{"compound": "ScAu₅", "space_group": "No. 216", "method": "DFT (PBEsol)", "energy of formation [eV/atom]": -0.29}
{"compound": "HfTiSi", "space_group": "No. 139", "method": "hybrid DFT (HSE06)", "energy of formation [eV/atom]": -0.76}
{"compound": "Zr₂Co", "space_group": "No. 139", "experiment": "Zr2Co (I4/mcm): formation enthalpy = -79.19 kJ/mol (298 K, direct synthesis calorimetry)", "method": "DFT (LDA)", "energy of formation [eV/atom]": -0.23}
{"compound": "YWN₃", "space_group": "No. 11", "method": "PET-MAD-S 1.6 (machine-learned potential)", "energy of formation [eV/atom]": -1.22}
{"compound": "SrTiCl₆", "space_group": "No. 166", "method": "DFT (PBEsol)", "energy of formation [eV/atom]": -1.92}
{"compound": "ZrVW", "space_group": "No. 74", "method": "PET-OMat-S (machine-learned potential)", "energy of formation [eV/atom]": -0.08}
{"compound": "K2Lu4TaNbO12", "space_group": "Cm", "method": "SevenNet-l3i5 (machine-learned potential)", "energy of formation [eV/atom]": -3.07}
{"compound": "Ba2HfSe4", "space_group": "I4/mmm", "method": "DFT (PBEsol)", "energy of formation [eV/atom]": -1.76}
{"compound": "Na2HgBr2I2", "space_group": "P1", "method": "DFT (r2SCAN)", "energy of formation [eV/atom]": -1.19}
{"compound": "Zr₄GeC₂S", "space_group": "No. 187", "method": "DFT (LDA)", "energy of formation [eV/atom]": -1.23}
{"compound": "zirconium monosilicide (ZrSi)", "space_group": "No. 225", "experiment": "ZrSi (phase not stated): formation enthalpy = -35.4 kcal/mol (298 K)", "method": "hybrid DFT (HSE06)", "remark": "doubtful: it includes the strain energy of another functional's geometry", "energy of formation [eV/atom]": -0.78}
{"compound": "ordered Mg₀.₅Cd₀.₅O", "space_group": "No. 59", "method": "hybrid DFT (HSE06)", "remark": "doubtful: it includes the strain energy of another functional's geometry", "energy of formation [eV/atom]": -1.88}
{"compound": "Hf₂CS", "space_group": "No. 160", "method": "PET-OMat-S (machine-learned potential)", "energy of formation [eV/atom]": -1.34}
{"compound": "TaMoAu₂", "space_group": "No. 47", "method": "DFT (LDA)", "remark": "doubtful: it includes the strain energy of another functional's geometry", "energy of formation [eV/atom]": 0.07}
{"compound": "Pb2Fe2OS2F2", "space_group": "I4/mmm", "method": "optB88-vdW", "remark": "doubtful: it includes the strain energy of another functional's geometry", "energy of formation [eV/atom]": -1.39}
{"compound": "ZrMn₂B₄", "space_group": "No. 44", "method": "MACE-MPA-0 (machine-learned potential)", "remark": "doubtful: it relaxed to a cell whose proportions differ from the given one's by over 8%", "energy of formation [eV/atom]": -0.51}
{"compound": "Ti2Ru", "space_group": "P4/mmm", "method": "DFT (PBEsol)", "energy of formation [eV/atom]": -0.51}
{"compound": "ScSbFe2O6", "space_group": "R3", "method": "DFT (PBEsol)", "remark": "not the ground state", "energy of formation [eV/atom]": -1.75}
{"compound": "Ta₂NbRu₂Cu", "space_group": "No. 99", "method": "PET-OMat-S (machine-learned potential)", "remark": "doubtful: it relaxed to a cell whose proportions differ from the given one's by over 8%", "energy of formation [eV/atom]": -0.14}
{"compound": "ordered MgSe₀.₆Te₀.₄", "space_group": "No. 44", "method": "revTPSS", "remark": "doubtful: it includes the strain energy of another functional's geometry", "energy of formation [eV/atom]": -1.14}
{"compound": "YAl3N4", "space_group": "I-42m", "method": "r2SCAN+rVV10", "energy of formation [eV/atom]": -1.53}
{"compound": "In₂NP", "space_group": "No. 31", "method": "DFT (PBEsol)", "energy of formation [eV/atom]": 0.03}
{"compound": "Ag2AlBSe4", "space_group": "I-4", "method": "DFT (r2SCAN)", "energy of formation [eV/atom]": -0.43}
{"compound": "CaZnAsI", "space_group": "No. 166", "method": "DFT (LDA)", "remark": "doubtful: it includes the strain energy of another functional's geometry", "energy of formation [eV/atom]": -1.14}